| Formula | Symmetry | Case | observed | Functional | Remark | Result |
|---|---|---|---|---|---|---|
| MnTe₂S₆ | C2/m | two-dimensional crystal, 1 layer thick | - | r²SCAN+rVV10 | - | cleaving energy 0.27 J/m² |
| Zr₂Pt₂GaBi | I4̄2d | Si(Ga) defect, 1-in-4 replacement | - | vdW-DF-C09 | - | theoretical widest gap in the density of states around EF 0.909 eV; theoretical energy gap between occupied and unoccupied states 0.000 eV |
| shortite Na₂Ca₂C₃O₉ | - | B(C) defect (site 1 of 2), 1-in-6 replacement | undoped Na2Ca2C3O9 (Amm2): optical gap = 6.05 eV (powder, UV cutoff edge in diffuse reflectance) | DD-RSH-CAM | doubtful | theoretical widest gap in the density of states around EF 5.380 eV; theoretical energy gap between occupied and unoccupied states 5.380 eV |
| V₂Pt (101) surface | I4/mmm | 12.9 Å thick | - | r2SCAN | - | mean nearest-neighbour (NN) spacing 2.537 Å; film thickness measured between the outermost atomic centers 11.35 Å; shortest nearest-neighbor distance 2.378 Å |
| Mg₅Zn₃O₈ | P3m1 | - | - | r2SCAN | - | theoretical widest gap in the density of states around EF 2.408 eV; theoretical energy gap between occupied and unoccupied states 2.408 eV |
| HfTi₂Si₂ | P4/mbm | neutral Hf(Ti) defect, pure-element reservoirs, 30-atom supercell | - | r2SCAN | - | defect formation enthalpy ΔHf 0.05 eV |
| VMn2Al5 | I4/mmm | - | - | SevenNet-0 (machine-learned potential) | doubtful: it relaxed to a cell whose proportions differ from the given one's by over 8% | average volume per atom 13.9 Å^3/atom |
| ZrRhGa | P6̄2m | - | - | HSE06 | doubtful: it includes the strain energy of another functional's geometry | heat of formation -1.02 eV/atom |
| BeZn2Se2Te | P3m1 | - | - | DD-r²SCANH | - | theoretical widest gap in the density of states around EF 2.722 eV; theoretical energy gap between occupied and unoccupied states 2.722 eV |
| Cs₄Na₂Li₂Te₃Se | Fmm2 | - | - | HSE06 | - | theoretical energy band gap 3.09 eV |
| CoPt2Ni4 | R3m | - | - | r²SCAN+rVV10 | - | net spin moment 0.82 Bohr magnetons per atom |
| HfZr₆N₇ | C2/m | neutral V(Zr) defect (site 1 of 3), pure-element reservoirs, 28-atom supercell | - | PBEsol | - | defect formation enthalpy ΔHf 3.42 eV |